Simulation summary

compound  symmetry  system  functional  cell volume per atom [A^3/atom]  experiment
Hg2SnGeP4  I-4  -  HSE06  24  -
Ti2TaSn  Fm-3m  -  rVV10  18  -
AuSn  P6/mmm  -  r²SCAN+SOC  24  AuSn (P63/mmc): volume = 22.35 Å³/atom (diffraction)
MoSi2-type Cr2Al  -  -2% strain applied along the [100] axis  HSE06  12  -
LaPtGaN  P4/nmm  -  r2SCAN  18  -
TaRh  P4/mmm  -  AM05  15  -
NbV2C  Cmcm  -  HSE12s  12  -
KRb2VO4  I-42m  P = 2.5 GPa  MS0  20  -